Simulation summary

DFT-PBE gives ScBiAl$_{2}$O$_{6}$ (No. 146) (+1.6% uniaxial strain along [1-100]) a volume per atom of 11 Å^3/atom.
DFT-PBE predicts that barium monoferrite (BaFe$_{2}$S$_{4}$) (No. 87) (+2.4% biaxial strain in the (001) plane, other dimensions held) has a m$_{h}$* (harmonic average over directions) of 1.999 m_e, a maximum local spin moment of 2.646 μB, a strain energy E$_{s}$ of 4.812 meV per atom and an avg. in-plane stress (+ = tension) of 1.515 GPa.
DFT-PBEsol predicts that Fe2Pt3PdNi2 (Pmm2) (-1.6% uniaxial strain along [001]) has a unit cell dimension a of 3.750 angstrom, a unit-cell parameter b of 3.802 angstrom, a c of 7.331 angstrom, a mass per unit volume of 14.63 g/cm3, an average nearest-neighbor distance of 2.578 angstrom and a d$_{min}$(Pd–first shell) of 2.593 angstrom.
DFT-PBE gives 3C-SiC (F-43m) a static dielectric constant κ of 10. Experiment gives it a static permittivity of 10 (3C).
DFT-PBEsol predicts that NbC (No. 160) has a volume per atom of 14 Å^3/atom. Experimentally, NbC (Fm-3m) has a volume of 11.16 Å³/atom (diffraction).
rigid-ion Morse (force field) predicts that cubic BaSnO$_{3}$ (+1.2% biaxial strain in the (110) plane) has a lowest optical phonon frequency at Γ (imaginary shown as negative) of 132.2 1/cm.
DFT (LDA) gives Zr$_{2}$SnC MAX phase an E$_{f}$ of -0.9 eV/atom.
PBEsol+D3(BJ) gives ZnSnO2 (P4mm) (remark: doubtful) a m$_{h}$* (harmonic average over directions) of 0.990 m_e.
GFN1-xTB (tight binding) predicts that HfTi3O8 (C2/m) (-0.75% uniaxial strain along [001]) has a volume per atom of 10 Å^3/atom.
DFT-r2SCAN predicts that ordered Hf$_{0.25}$Zr$_{0.25}$Ti$_{0.5}$O$_{2}$ (No. 47) (+1% biaxial strain in the (001) plane) has a volume per atom of 12 Å^3/atom.
DFT-PBEsol predicts that ZnRh (No. 221) has a unit cell dimension a of 2.975 angstrom, a mass per unit volume of 10.61 g/cm3 and an average nearest-neighbor distance of 2.577 angstrom. Measurements on it find a = 3.009 Å (X-ray diffraction).
DFT-PBEsol predicts that TiTaRuCu (No. 99) has a volume per atom of 15 Å^3/atom.